Simulation summary

crystal  space group  system  experiment  functional  result
tetragonal NbNiSi  P4/nmm  -  -  SevenNet-0 (machine-learned potential)  total-energy difference E − E(ordered F4̄3m) 198.5 meV atom⁻¹
tetragonal Tl₁₂NFBr₈  P4/m  -  -  SevenNet-l3i5 (machine-learned potential)  ΔH_f -0.76 eV/atom
tetragonal HfV₂H₄  I4₁/a  +2% biaxial strain in the (100) plane  -  GGA-PBE  lattice parameter c 7.988 Å; ρ 8.066 g/cc; nearest-neighbor distance averaged over all atoms 1.844 Å; minimum first-shell distance around Hf 2.049 Å; longest Hf–X distance (X = first-shell neighbor) 2.056 Å; ε_zz (z normal to the (100) plane) -2.016 %
trigonal ZrSnS₃Se  P3m1  at 1.5 GPa  -  PBE+D3(BJ)  change in cell volume -3.901 %
hcp Zn  P63/mmc  -  volume = 15.21 Å³/atom (diffraction)  GGA-PBE  V/N 14.9 Å^3/atom
hexagonal InGa₂N₃  P6₃mc  -1% biaxial strain in the (0001) plane  -  GGA-PBE  conduction-band effective mass 0.08 mₑ
HfWCSi  R3m  -  -  GGA-PBEsol  ΔH_f -0.36 eV/atom
InGaS2  P-3m1  -  -  DFT-LDA  calculated min. direct gap 0.708 eV
monoclinic Sc₂Ti₂O₇  C2/m  +1.5% uniaxial strain along [100], other dimensions held  -  GGA-PBEsol  conduction-band effective mass 2.73 mₑ
calcite-type FeCO₃  -  no spin  FeCO3 (R-3c): volume = 9.75 Å³/atom (diffraction)  GGA-PBEsol  V/N 8.0 Å^3/atom
monoclinic SrHfTa₂O₈  Cm  -  -  HSE06@PBE  calculated min. direct gap 5.372 eV
cubic KTlCr₂F₆  Fm3̄m  +2% biaxial strain in the (001) plane  -  DFT-LDA  maximum spin magnetic moment on a single atom 3.131 μ_B